{"compound": "PtPO2F6", "space_group": "Cmmm", "method": "r2SCAN+D3(BJ)", "remark": "without LO-TO splitting", "maximum zone-center phonon frequency (no LO-TO splitting) [1/cm]": 1522}
{"compound": "K2HfF4BrCl", "space_group": "Cm", "system": "at 1.5 GPa", "method": "PBEsol", "remark": "without LO-TO splitting", "maximum zone-center phonon frequency (no LO-TO splitting) [1/cm]": 574}
{"compound": "K2SnHfSe4", "space_group": "P2/m", "method": "SOGGA", "remark": "without LO-TO splitting", "maximum zone-center phonon frequency (no LO-TO splitting) [1/cm]": 183}
{"compound": "MoSi2-type Ti2Pd", "space_group": "I4/mmm", "system": "-4.5% biaxial strain in the (100) plane, other dimensions held", "method": "r2SCAN", "remark": "without LO-TO splitting", "maximum zone-center phonon frequency (no LO-TO splitting) [1/cm]": 357}
{"compound": "In3AlP2Sb2", "space_group": "Pmm2", "method": "r2SCAN", "remark": "without LO-TO splitting", "maximum zone-center phonon frequency (no LO-TO splitting) [1/cm]": 357}
{"compound": "ZnCd3S2Te2", "space_group": "Fmm2", "method": "r2SCAN", "remark": "without LO-TO splitting", "maximum zone-center phonon frequency (no LO-TO splitting) [1/cm]": 266}
{"compound": "Ba2Sn3O8", "space_group": "C2/m", "system": "+1.5% biaxial strain in the (001) plane, other dimensions held", "method": "HSE06", "remark": "without LO-TO splitting", "maximum zone-center phonon frequency (no LO-TO splitting) [1/cm]": 613}
{"compound": "In5Ga2Sb3As4", "space_group": "R3m", "method": "BEEF-vdW", "remark": "without LO-TO splitting", "maximum zone-center phonon frequency (no LO-TO splitting) [1/cm]": 225}
{"compound": "rhombohedral aluminium carbide", "space_group": "R-3m", "system": "+3.6% shear strain between [0001] and [11-20]", "method": "r2SCAN", "remark": "without LO-TO splitting", "maximum zone-center phonon frequency (no LO-TO splitting) [1/cm]": 883, "observed": "unstrained Al4C3 (R-3m): highest zone-centre phonon 864.4 cm⁻¹ (powder, Raman)"}
{"compound": "C49 zirconium disilicide", "system": "at 6 GPa", "method": "PBEsol", "remark": "without LO-TO splitting", "maximum zone-center phonon frequency (no LO-TO splitting) [1/cm]": 468}
{"compound": "Sn3PO4F3", "space_group": "R3", "method": "PBEsol", "remark": "without LO-TO splitting", "maximum zone-center phonon frequency (no LO-TO splitting) [1/cm]": 1025, "observed": "highest zone-centre phonon 1058 cm⁻¹ (powder, FTIR absorption in KBr)"}
{"compound": "Pd7Zn", "space_group": "I4/mmm", "method": "GFN1-xTB (tight binding)", "remark": "without LO-TO splitting", "maximum zone-center phonon frequency (no LO-TO splitting) [1/cm]": 179}
{"compound": "InAl5P6", "space_group": "R3", "system": "on the lattice of InGa5P6", "method": "PET-OMat-S (machine-learned potential)", "remark": "without LO-TO splitting", "maximum zone-center phonon frequency (no LO-TO splitting) [1/cm]": 432}
{"compound": "MgZr3N", "space_group": "Pmmm", "system": "-2.4% uniaxial strain along [100]", "method": "r2SCAN", "remark": "without LO-TO splitting", "maximum zone-center phonon frequency (no LO-TO splitting) [1/cm]": 589}
{"compound": "Ca3Cd2Cu2As4", "space_group": "P-3m1", "system": "on the lattice of Ca3Mg2Cu2As4", "method": "PET-OMAD-S (machine-learned potential)", "remark": "without LO-TO splitting", "maximum zone-center phonon frequency (no LO-TO splitting) [1/cm]": 235}
{"compound": "Lu2WO6", "space_group": "I-42m", "method": "PET-MAD-S 1.6 (machine-learned potential)", "remark": "without LO-TO splitting", "maximum zone-center phonon frequency (no LO-TO splitting) [1/cm]": 1009}
{"compound": "Hg3CdSe2Te2", "space_group": "R3m", "method": "PET-MAD-S 1.6 (machine-learned potential)", "remark": "without LO-TO splitting", "maximum zone-center phonon frequency (no LO-TO splitting) [1/cm]": 165}
{"compound": "Zr2AlIn", "space_group": "Pmmm", "method": "PET-OMAD-S (machine-learned potential)", "remark": "without LO-TO splitting", "maximum zone-center phonon frequency (no LO-TO splitting) [1/cm]": 269}
{"compound": "SnGeSe4", "space_group": "C2/m", "system": "+1.5% biaxial strain in the (100) plane", "method": "BEEF-vdW", "remark": "without LO-TO splitting", "maximum zone-center phonon frequency (no LO-TO splitting) [1/cm]": 249}
{"compound": "MgRuPdIn", "space_group": "F-43m", "system": "-2.4% biaxial strain in the (111) plane, other dimensions held", "method": "PET-OMAD-S (machine-learned potential)", "remark": "without LO-TO splitting", "maximum zone-center phonon frequency (no LO-TO splitting) [1/cm]": 309}
{"compound": "Zn3CoN", "space_group": "P4/mmm", "system": "+1% uniaxial strain along [001]", "method": "PBEsol", "remark": "without LO-TO splitting", "maximum zone-center phonon frequency (no LO-TO splitting) [1/cm]": 716}
{"compound": "Fe2Pt3", "space_group": "I4/mmm", "system": "on the lattice of Fe2Ni3", "method": "EAM (force field)", "remark": "without LO-TO splitting", "maximum zone-center phonon frequency (no LO-TO splitting) [1/cm]": 325}
{"compound": "PdNiO2", "space_group": "R-3m", "system": "+1% biaxial strain in the (0001) plane", "method": "WC", "remark": "without LO-TO splitting", "maximum zone-center phonon frequency (no LO-TO splitting) [1/cm]": 633}
{"compound": "YPt2Cu", "space_group": "P4/mmm", "method": "PBEsol", "remark": "without LO-TO splitting", "maximum zone-center phonon frequency (no LO-TO splitting) [1/cm]": 210}